{"formula": "Hf1 O8 Ti1 Zr2", "sg": "I-4", "xc": "LAK", "calculated max. energy gap near EF [eV]": 3.954, "calculated gap between the highest occupied and lowest unoccupied levels [eV]": 3.954}
{"formula": "antimony selenoiodide (SbSeI)", "sg": "Pnma", "case": "neutral antisite selenium on the iodine sublattice (Se_I), 24-atom host supercell", "measured": "undoped SbSeI (Pnma): optical gap 1.63 eV (optical absorption)", "xc": "PBE+D3(BJ)", "calculated max. energy gap near EF [eV]": 1.041, "calculated gap between the highest occupied and lowest unoccupied levels [eV]": 0.000}
{"formula": "potassium tetrachloropalladate(II) (K2PdCl4)", "sg": "P4/mmm", "case": "neutral vacancy on the chlorine sublattice (V_Cl), 28-atom supercell at +0.75% (001) epitaxial strain", "measured": "undoped K2PdCl4 (P4/mmm): optical gap 1.83 eV (single crystal, 8 K, optical absorption)", "xc": "HSEsol", "remark": "doubtful", "calculated max. energy gap near EF [eV]": 1.845}
{"formula": "InAl3O6", "sg": "R3", "case": "neutral O vacancy (4-fold site), 40-atom cell", "xc": "HSE06@PBE", "calculated max. energy gap near EF [eV]": 3.779, "calculated gap between the highest occupied and lowest unoccupied levels [eV]": 3.779}
{"formula": "Cd1 S3 Zn2", "sg": "P3m1", "xc": "WC", "calculated max. energy gap near EF [eV]": 1.219, "calculated gap between the highest occupied and lowest unoccupied levels [eV]": 1.219}
{"formula": "C5 Si3 Ti2", "sg": "R3m", "xc": "GGA-PBEsol", "calculated max. energy gap near EF [eV]": 1.144, "calculated gap between the highest occupied and lowest unoccupied levels [eV]": 1.144}
{"formula": "Cl4 Mn1 Na2", "sg": "Pbam", "xc": "HSE", "calculated max. energy gap near EF [eV]": 4.960, "calculated gap between the highest occupied and lowest unoccupied levels [eV]": 4.960, "maximum atom-resolved spin moment [Bohr magnetons]": 4.559}
{"formula": "Cd5ZnS2Se4", "sg": "P3m1", "case": "neutral Se-on-S antisite (site 2 of 2), 36-atom cell", "xc": "GGA-PBE", "calculated max. energy gap near EF [eV]": 0.667}
{"formula": "Al1 Ga1 In1 P3", "sg": "Imm2", "case": "neutral vacancy on the phosphorus sublattice (V_P) (next to 2 Al and 2 Ga), 30-atom host supercell", "xc": "revTPSS", "calculated max. energy gap near EF [eV]": 0.827, "calculated gap between the highest occupied and lowest unoccupied levels [eV]": 0.000}
{"formula": "Ge1 O6 Si2", "sg": "C2", "case": "boron substitutional on silicon (B_Si), x_B = 25%", "xc": "PBE+D3(BJ)", "calculated max. energy gap near EF [eV]": 4.430, "calculated gap between the highest occupied and lowest unoccupied levels [eV]": 0.070}
{"formula": "Sn3GeO8", "sg": "Immm", "xc": "HSE", "calculated max. energy gap near EF [eV]": 2.711, "calculated gap between the highest occupied and lowest unoccupied levels [eV]": 2.711}
{"formula": "indium monotelluride (InTe)", "sg": "P63/mmc", "measured": "InTe (P63/mmc): band gap 1.8 eV (film, 2 layers, scanning tunnelling spectroscopy)", "xc": "HSEsol", "calculated max. energy gap near EF [eV]": 1.010, "calculated gap between the highest occupied and lowest unoccupied levels [eV]": 1.010}
{"formula": "Cl1 Mg2 P1", "sg": "P3m1", "xc": "HSE06@PBE", "calculated max. energy gap near EF [eV]": 2.556, "calculated gap between the highest occupied and lowest unoccupied levels [eV]": 2.556}
{"formula": "Al4 Ga1 Sb5", "sg": "Imm2", "case": "tellurium substitutional on antimony (Te_Sb) (next to 4 Al), x_Te = 20%", "measured": "Al0.8Ga0.2Sb (alloy, F-43m): band gap 1.49 eV (300 K, cast ingot, p-type 8.6e17 to 2.8e18 cm-3, optical)", "xc": "WC", "calculated max. energy gap near EF [eV]": 0.590, "calculated gap between the highest occupied and lowest unoccupied levels [eV]": 0.000}
{"formula": "Al2 Ga1 In1 O6", "sg": "R3", "xc": "PBE+D3(BJ)", "calculated max. energy gap near EF [eV]": 3.186, "calculated gap between the highest occupied and lowest unoccupied levels [eV]": 3.186}
{"formula": "Ge3 O8 Zr1", "sg": "Immm", "case": "niobium substitutional on germanium (Nb_Ge) (site 2 of 2), substituted fraction x = 1/6", "xc": "GGA-PBEsol", "remark": "doubtful: the moment doesn't fit the electron count, so bands are partly filled on this k-mesh", "calculated max. energy gap near EF [eV]": 1.560, "calculated gap between the highest occupied and lowest unoccupied levels [eV]": 0.000}